DFT results

Ca2Al2O5 (Ima2)
functional: HSE06
unit-cell edge length a: 14.36 Å
b: 5.409 Å
lattice constant c: 5.230 Å
expt.: a = 14.469 Å (powder, Rietveld refinement, on the paper's own axes)

Mn3As (P21/m), Ge substituting for As (GeAs), site fraction 1/8
functional: r2SCAN
remark: doubtful
unit-cell edge length a: 3.783 Å
b: 3.789 Å
lattice constant c: 8.496 Å
average distance from the dopant site to its 9 nearest neighbors: 2.614 Å
atomic volume change ΔΩ/Ω0: 0.415 %